DFT results

hexagonal TaB$_{2}$ by revPBE+D3 => K$_{0}$ 325 GPa; vs lab value: bulk modulus = 336.3 GPa (AlB2-type hexagonal, powder, equation of state from high-pressure X-ray diffraction)